{"formula": "Hf2SnS3Se3", "case": "free-standing 2D crystal", "xc": "HSE06", "ionization energy [eV]": 6.45}
{"formula": "ordered CdSe0.5Te0.5(11-20) surface", "sg": "P3m1, No. 156", "case": "t_film = 11.1 Å", "xc": "PBEsol", "electron affinity [eV]": 4.18}
{"formula": "ordered Cd0.25Zn0.75O", "sg": "Amm2, No. 38", "xc": "PBEsol", "volume [Å³/atom]": 13.4}
{"formula": "HfGe2Si3N8", "sg": "Pm, No. 6", "xc": "PBEsol", "mean distance from Ge to its 4 nearest neighbours [Å]": 1.840}
{"formula": "corundum-type indium oxide(0001) surface", "sg": "R-3c, No. 167", "case": "t_film = 7.3 Å", "xc": "PBE+D3(BJ)", "ionization energy [eV]": 6.43, "lab value": "In2O3 (Ia-3): ionisation energy 8.15 eV"}
{"formula": "ordered GaTe0.75S0.25", "sg": "P3m1, No. 156", "case": "As at the Te position (AsTe) (site 3 of 3), doped with 16.7% arsenic", "xc": "PBE+D3(BJ)", "lattice constant a [Å]": 3.945, "lattice constant c [Å]": 15.96, "mean distance from the doped site to its 3 nearest neighbours [Å]": 2.462, "change in volume per atom [%]": -3.352}
{"formula": "YSc(11-20) surface", "sg": "P-6m2, No. 187", "case": "t_film = 13.8 Å", "xc": "PBEsol", "surface energy [J/m2]": 1.17}
{"formula": "W3MoS8", "sg": "P-6m2", "case": "neutral Mo-on-W antisite (site 1 of 2), 48-atom cell, from the pure elements", "xc": "PBE+D3(BJ)", "formation energy [eV]": -0.20}
{"formula": "GaAl3Sb3As", "sg": "Amm2, No. 38", "xc": "PBEsol", "longitudinal speed of sound in a polycrystal [km/s]": 4.630, "transverse speed of sound in a polycrystal [km/s]": 2.583, "elastic Debye temperature [K]": 283.2}
{"formula": "platinum disulfide (PtS2)", "sg": "P-3m1, No. 164", "xc": "SevenNet-0+D3(BJ) (machine-learned potential)", "volume [Å³/atom]": 17.4, "lab value": "volume 18.26 Å³/atom (diffraction)"}
{"formula": "NaLiI6O16", "sg": "P-4, No. 81", "xc": "PBE", "remark": "doubtful: the cell and its end members may not have kept one structure", "energy of mixing from NaI3O8 and LiI3O8 in the P-4 structure [meV/atom]": 2.289}
{"formula": "Ti2ZnSi(110) surface", "sg": "Pmmm, No. 47", "case": "t_film = 4.5 Å", "xc": "PBEsol", "mean distance to the nearest neighbour [Å]": 2.605, "distance between the film's outermost nuclei [Å]": 2.931, "shortest distance between two atoms [Å]": 2.520}
{"formula": "magnesium metasilicate (MgSiO3)", "sg": "C2/m, No. 12", "xc": "rigid-ion Morse (force field)", "remark": "without LO-TO splitting", "highest zone-center phonon frequency [cm-1]": 983, "lab value": "MgSiO3 (R-3): highest zone-centre phonon 802 cm⁻¹ (powder, 293 K, Raman spectroscopy)"}
{"formula": "Ta3SiC4", "sg": "P-43m, No. 215", "case": "Ga at the Ta position (GaTa), doped with 16.7% gallium", "xc": "r2SCAN+rVV10", "remark": "doubtful: the average over energy may be far from the value at the Fermi level itself, and can even change the other way", "density of states within about 0.4 eV of the Fermi level [states/eV per atom]": 0.438}
{"formula": "ordered Si0.5Ge2.5N4", "sg": "Pm, No. 6", "case": "Ga at the Ge position (GaGe) (site 5 of 5), site fraction 1/10", "xc": "r2SCAN", "calculated gap between filled and empty levels [eV]": 0.000}
{"formula": "Ba2HfO4(001) surface", "sg": "I4/mmm, No. 139", "case": "t_film = 13.6 Å", "xc": "HSE06@PBE", "calculated band gap [eV]": 4.05}
{"formula": "TaNb2C3", "sg": "P2/m", "xc": "r2SCAN+SOC", "density of states within about 0.4 eV of the Fermi level [states/eV per atom]": 0.332}
{"formula": "sodium selenate (Na2SeO4)", "sg": "Fddd, No. 70", "case": "(010) slab, t_film = 7.8 Å", "xc": "vdW-DF-cx", "electron affinity [eV]": 3.33}
{"formula": "Al2CTe(11-20) surface", "sg": "R3m, No. 160", "case": "t_film = 11.0 Å", "xc": "r2SCAN+D3(BJ)", "remark": "doubtful: it includes the strain energy of another functional's geometry", "surface energy [J/m2]": 0.55}
{"formula": "germanium phosphide (GeP)", "case": "free-standing 2D crystal", "xc": "r2SCAN", "remark": "doubtful: it includes the strain energy of another functional's geometry", "formation energy [eV/atom]": 0.00}
{"formula": "ordered Sc0.6In0.4N(100) surface", "sg": "C2/m, No. 12", "case": "t_film = 13.8 Å", "xc": "SevenNet-l3i5 (machine-learned potential)", "surface energy [J/m2]": 1.58}
{"formula": "ordered InSe0.5S0.5", "sg": "P6_3mc, No. 186", "xc": "r2SCAN+D3(BJ)", "calculated band gap [eV]": 0.96}
{"formula": "Mo4AlS8", "sg": "I-4m2, No. 119", "case": "Sb at the S position (SbS) (3-fold site), site fraction 1/16", "xc": "r2SCAN", "remark": "doubtful: the cell's symmetry or starting geometry may have kept it from a lower structure", "substitution energy [eV]": 2.54}
{"formula": "magnesium phosphide (Mg3P2)", "sg": "P-3m1, No. 164", "case": "(11-20) slab, t_film = 6.2 Å", "xc": "PBEsol", "ionization energy [eV]": 4.66}